Calculated properties

As measured, unstrained Na2SrGeS4 (R3c) has a band gap of 3.8 eV (powder, optical absorption edge). With BLYP+D3, we obtain for Na2SrGeS4 (space group I-42m) (uniaxial strain ε = -1.5% along [001]) a calculated smallest direct gap of 2.591 eV.
Calculations on Ge2N2O (space group Cmc21) with HSE06@PBE yield a calculated smallest direct gap of 4.112 eV.
Calculations on tungsten molybdenum oxide (WMoO6) (space group Fm-3m) (uniaxial strain ε = +0.5% along [111]) with AM05 (remark: doubtful: the gap is so narrow that the bands may be crossed or inverted) yield a calculated smallest direct gap of 0.052 eV.
Calculations on Ge2SnSe2Te (space group Imm2) with mBJ (remark: doubtful: the gap is so narrow that the bands may be crossed or inverted) yield a calculated smallest direct gap of 0.119 eV.
With PBE+D3, we obtain for Na2BaMgP2O8 (space group P-3) a calculated smallest direct gap of 5.284 eV.
With DFT-PBE, we obtain for a free-standing 2D crystal of Ga2SeS a calculated smallest direct gap of 2.142 eV.
With HSE06@PBE, we obtain for InAl3P2As2 (space group Pmm2) (uniaxial strain ε = +1.6% along [100]) a calculated smallest direct gap of 2.081 eV.
Calculations on InGaPAs (space group P3m1) (-3% uniaxial strain along [0001]) with DFT-PBE yield a calculated smallest direct gap of 0.249 eV.